- tetragonal MoZnGa2Al12Sb16 (I-42m): r2SCAN+rVV10 (remark: the magnetic order is undecided) total magnetic moment per atom 0.06 Bohr magnetons per atom
- ScZr4Co2Ni3Sn5 (C2), (001) surface: DFT-r2SCAN surface energy σ 1.79 J/m²
- MgTlAs (P2$_1$/m, no. 11): DFT-r2SCAN shear modulus of elasticity 19 GPa, modulus of elasticity in tension 48 GPa
- AcGe3 (I4/mmm), (110) surface: DFT-r2SCAN surface energy σ 0.70 J/m²
- Ti$_9$Ga$_4$B$_{12}$ (P-6m2, no. 187): DFT-r2SCAN shear modulus of elasticity 127 GPa, modulus of elasticity in tension 310 GPa
- K$_3$Au (Cmcm, no. 63): r2SCAN+rVV10 formation energy with respect to competing phases 27 meV/atom, DOS(E$_F$) 0.34 per eV per atom
- GdBi17Te17Se18S (Cm): r2SCAN+rVV10 (remark: the magnetic order is undecided) total magnetic moment per atom 0.13 Bohr magnetons per atom
- Sr$_3$LaSc$_8$O$_{16}$ (Pm, no. 6): DFT-r2SCAN density ρ 4.82 g cm⁻³, formation energy with respect to competing phases 20 meV/atom, E$_{coh}$ 6.74 eV atom⁻¹, DOS(E$_F$) 0.09 per eV per atom
- Ca2Al6O11 (P42/mnm): DFT-HSE06 theoretical bandgap energy 6.54 eV
- Na$_3$AuGe$_5$ (P-62m, no. 189): r2SCAN+rVV10 B$_0$ 53 GPa
- ScGeSe (P4/nmm): DFT-r2SCAN volume 19.6 A^3/atom
- In$_4$Al$_2$O$_9$ (Cmcm, no. 63): DFT-r2SCAN B$_0$ 192 GPa
- CaTcSiO$_5$ (C2/c, no. 15): DFT-HSE06 theoretical smallest direct gap 3.07 eV
- CaIr$_2$ (P6$_3$/mmc, no. 194): DFT-r2SCAN ΔE$_f$ -0.55 eV atom⁻¹
- SiTe$_2$ (Fdd2, no. 43): DFT-HSE06 theoretical smallest direct gap 1.89 eV
- K$_4$Ba$_4$Bi$_4$HfSn$_3$O$_{24}$ (I4mm, no. 107): DFT-r2SCAN theoretical bandgap energy 0.00 eV
- Y3NiSi3 (Imm2): DFT-r2SCAN ΔE$_f$ -0.84 eV atom⁻¹
- PbGd12In3O24 (R-3): DFT-r2SCAN (remark: the magnetic order is undecided) largest local moment 6.85 Bohr magnetons, μ$_{0M}$ 0.02 T, energy change from FM to the most stable non-FM ordering -6 meV per magnetic atom
- Cs$_2$Sn$_2$O$_3$ (I2$_1$3, no. 199): r2SCAN+rVV10 ΔE$_f$ -1.63 eV atom⁻¹
- La$_2$Mo$_3$O$_{12}$ (P-42$_1$m, no. 113): DFT-HSE06 theoretical smallest direct gap 5.21 eV; vs measured: La2Mo3O12 (crystalline La2Mo3O12 with isolated MoO4 tetrahedra, C2/c): band gap 3.6 eV (powder, diffuse reflectance)
- double perovskite Sr$_2$CaWO$_6$ (P2$_1$/c, no. 14): DFT-HSE06 ΔE$_f$ -2.84 eV atom⁻¹
- RbKCuVSe$_4$ (C2/c, no. 15): r2SCAN+rVV10 volume 27.7 A^3/atom
- Cu$_2$HgGeSeS$_3$ (Cm, no. 8): DFT-r2SCAN ΔE$_f$ -0.36 eV atom⁻¹
- (0001)-oriented ZrIrAs surface (P6$_3$mc, no. 186): DFT-r2SCAN surface energy σ 1.48 J/m²
- Ni$_3$InGeS$_2$ (R-3m, no. 166): DFT-r2SCAN volume 15.0 A^3/atom
- Ba3VO5 (P4/mmm): DFT-r2SCAN ΔE$_f$ -2.91 eV atom⁻¹
- Mn$_2$InTaO$_6$ (R3, no. 146): r2SCAN+U theoretical bandgap energy 2.37 eV
- Pb$_3$MgSe$_4$ (Cmmm, no. 65): DFT-HSE06 theoretical smallest direct gap 0.72 eV, theoretical band-gap energy (incl. SOC) 0.00 eV
- CsRbTe (F-43m, no. 216): G₀W₀@r2SCAN one-shot GW band gap 3.54 eV
- Sc2ZrB5 (Cmcm): DFT-r2SCAN ΔE$_f$ -0.85 eV atom⁻¹
- PbSn3(PO4)4 (P21): DFT-PBEsol density ρ 4.90 g cm⁻³
- LiTi$_2$SiO$_2$ (P6$_3$/mmc, no. 194): DFT-r2SCAN B$_0$ 147 GPa